First-principles data

AlAgLa₂Te₅ (Cmc2₁, No. 36) was studied in r²SCAN+rVV10, where its highest phonon frequency equals 356 cm-1, its highest longitudinal phonon frequency at gamma equals 356 cm-1, its mean phonon frequency equals 112 cm-1, its Debye temperature of the mean phonon frequency equals 214 K, its widest phonon gap equals 119 cm-1 and its zero point energy equals 20.8 meV/atom.
Sn₂NiFeNb₂ (I-42d, No. 122) was studied in r2SCAN, where its highest phonon frequency equals 323 cm-1, its highest longitudinal phonon frequency at gamma equals 323 cm-1, its mean phonon frequency equals 193 cm-1, its Debye temperature of the mean phonon frequency equals 371 K, its widest phonon gap equals 0 cm-1 and its zero point energy equals 35.9 meV/atom.
LaPb₆O₇Br (Cmcm, No. 63) was studied in r²SCAN+rVV10, where its highest phonon frequency equals 571 cm-1, its highest longitudinal phonon frequency at gamma equals 560 cm-1, its mean phonon frequency equals 212 cm-1, its Debye temperature of the mean phonon frequency equals 406 K, its widest phonon gap equals 10 cm-1 and its zero point energy equals 39.3 meV/atom.
Within r2SCAN, Pt₅Ni (Cmmm, No. 65) is found to have a highest phonon frequency of 212 cm-1, a mean phonon frequency of 128 cm-1, a Debye temperature of the mean phonon frequency of 245 K, a widest phonon gap of 0 cm-1, a zero point energy of 23.7 meV/atom and an isochoric specific heat at 298 K of 0.140 J/(g K).
Within r2SCAN, AgYOTe (P4/nmm, No. 129) is found to have a highest phonon frequency of 545 cm-1, a highest longitudinal phonon frequency at gamma of 532 cm-1, a mean phonon frequency of 185 cm-1, a Debye temperature of the mean phonon frequency of 355 K, a widest phonon gap of 56 cm-1 and a zero point energy of 34.4 meV/atom.
BaSrPtO3 (C2/m) was studied in r2SCAN, where its highest phonon frequency equals 722 cm-1, its highest longitudinal phonon frequency at gamma equals 692 cm-1, its mean phonon frequency equals 242 cm-1, its Debye temperature of the mean phonon frequency equals 464 K, its widest phonon gap equals 69 cm-1 and its zero point energy equals 45.0 meV/atom.
Within r2SCAN, CuMgLaP₂ (P3m1, No. 156) is found to have a highest phonon frequency of 405 cm-1, a highest longitudinal phonon frequency at gamma of 403 cm-1, a mean phonon frequency of 195 cm-1, a Debye temperature of the mean phonon frequency of 375 K, a widest phonon gap of 8 cm-1 and a zero point energy of 36.3 meV/atom.
Na2ZnSn2S6 (Fdd2) was studied in r²SCAN+rVV10, where its highest phonon frequency equals 396 cm-1, its highest longitudinal phonon frequency at gamma equals 396 cm-1, its mean phonon frequency equals 191 cm-1, its Debye temperature of the mean phonon frequency equals 367 K, its widest phonon gap equals 46 cm-1 and its zero point energy equals 35.6 meV/atom.
Within r²SCAN+rVV10, Bi₂AgK₅ (R-3m, No. 166) is found to have a highest phonon frequency of 175 cm-1, a highest longitudinal phonon frequency at gamma of 175 cm-1, a mean phonon frequency of 82 cm-1, a Debye temperature of the mean phonon frequency of 158 K, a widest phonon gap of 28 cm-1 and a zero point energy of 15.3 meV/atom.
BeZnTe₂ (Pmn2₁, No. 31) was studied in r²SCAN+rVV10, where its highest phonon frequency equals 473 cm-1, its highest longitudinal phonon frequency at gamma equals 465 cm-1, its mean phonon frequency equals 200 cm-1, its Debye temperature of the mean phonon frequency equals 383 K, its widest phonon gap equals 167 cm-1 and its zero point energy equals 37.1 meV/atom.
tau-Ni₂₁Zr₂B₆ was studied in r2SCAN, where its highest phonon frequency equals 563 cm-1, its mean phonon frequency equals 269 cm-1, its Debye temperature of the mean phonon frequency equals 515 K, its widest phonon gap equals 147 cm-1, its zero point energy equals 49.9 meV/atom and its isochoric specific heat at 298 K equals 0.418 J/(g K).
rhombohedral ZrCoF₆ was studied in r²SCAN+U, where its highest phonon frequency equals 649 cm-1, its highest longitudinal phonon frequency at gamma equals 649 cm-1, its mean phonon frequency equals 267 cm-1, its Debye temperature of the mean phonon frequency equals 513 K, its widest phonon gap equals 119 cm-1 and its zero point energy equals 49.7 meV/atom.
Cu2O (I41/amd) was studied in r2SCAN, where its highest phonon frequency equals 662 cm-1, its highest longitudinal phonon frequency at gamma equals 662 cm-1, its mean phonon frequency equals 242 cm-1, its Debye temperature of the mean phonon frequency equals 464 K, its widest phonon gap equals 226 cm-1 and its zero point energy equals 45.0 meV/atom. In the lab, Cu2O (Pn-3m) shows a Debye temperature of 181 K (from elastic constants).
Within r2SCAN, Al₄Gd₄O₁₁ (Pm, No. 6) is found to have a highest phonon frequency of 755 cm-1, a highest longitudinal phonon frequency at gamma of 742 cm-1, a mean phonon frequency of 376 cm-1, a Debye temperature of the mean phonon frequency of 722 K, a widest phonon gap of 23 cm-1 and a zero point energy of 70.0 meV/atom.
V₂NiO₆ (C2/c, No. 15) was studied in r²SCAN+U, where its highest phonon frequency equals 1035 cm-1, its highest longitudinal phonon frequency at gamma equals 1034 cm-1, its mean phonon frequency equals 402 cm-1, its Debye temperature of the mean phonon frequency equals 772 K, its widest phonon gap equals 65 cm-1 and its zero point energy equals 74.8 meV/atom.
Within r²SCAN+U, Mn2Pt2O7 (Fd-3m) (remark: may be too low, without LO-TO splitting) is found to have a highest phonon frequency of 782 cm-1.